First-principles data

TiHfPtSe6 in P312, No. 149 by vdW-DF2 => volume per atom 26.4 Å³/atom
Cs2HgTe2 in I4/mmm, No. 139 by DFT (r2SCAN) => hole conductivity effective mass (directional harmonic mean) 0.999 m_0, median of the energy distribution of optical transitions 4.875 eV
RbLi2InCl6 in R-3, No. 148 by DFT (PBEsol) => B0 16 GPa
nickel(II) oxide in P3m1, No. 156 by rigid-ion Morse (force field) => lowest optical phonon frequency at Γ (imaginary shown as negative) 59.31 cm-1
scheelite-type calcium molybdate in I41/a, No. 88, +1.5% [110] uniaxial strain by hybrid DFT (HSE06) => calculated direct band gap 5.037 eV, strain energy Es 0.905 meV atom⁻¹, σ (uniaxial, tension positive) 1.444 GPa [measured: unstrained CaMoO4 (tetragonal scheelite, I41/a): band gap 3.79 eV (powder, UV-vis diffuse reflectance)]
SnPb3F4Br4 in Cm, -1.6% uniaxial strain along [010] by rVV10 => longest Sn bond length in the first coordination shell 2.318 Å, mean transverse strain ε_trans 0.565 %
BaTaRuAs2 in I-4m2 by SCAN (remark: doubtful: it includes the strain energy of another functional's geometry) => formation energy -0.74 eV per atom
FeB-type hafnium monosilicide, +1.5% biaxial (100) strain at constant perpendicular cell length by MACE-MPA-0 (machine-learned potential) => strain energy Es 8.596 meV atom⁻¹, mean in-plane normal stress in the tension-positive convention 5.141 GPa
Ca2RuH6 in Fm-3m, No. 225 by RS-DDH => calculated energy gap 4.53 eV
W2GaC in P63/mmc, No. 194, external pressure of 1.5 GPa by DFT (r2SCAN) => density of states within about 0.2 eV of the Fermi energy 0.498 states/eV per atom
CdIn2GeO6 in R-3, No. 148 by DFT (PBEsol) (remark: doubtful: two programs disagree under PBEsol; without LO-TO splitting) => maximum zone-center phonon frequency (no LO-TO splitting) 665 cm-1
scandium niobate in P21/c, No. 14 by r2SCAN+D3(BJ)-ATM => calculated direct band gap 2.513 eV [measured: ScNbO4 (monoclinic wolframite-type, P2/c): band gap 4.8 eV (powder, UV-vis diffuse reflectance)]
NiB in C2/m by HISS => calculated energy gap 0.00 eV [measured: NiB (Cmcm): band gap 0 eV (metallic, no gap)]
BeIn2SnAs2P2 in C2, No. 5 by HISS+SOC => volume per atom 23.4 Å³/atom
Ba3La3AlGa2Si3 in C2, No. 5, in the Ca3La3AlGa2Si3 lattice by DFT (r2SCAN) (remark: without LO-TO splitting) => maximum zone-center phonon frequency (no LO-TO splitting) 375 cm-1
Mg6HgO7 in Immm, No. 71 by PET-OMAD-S (machine-learned potential) (remark: without LO-TO splitting) => maximum zone-center phonon frequency (no LO-TO splitting) 617 cm-1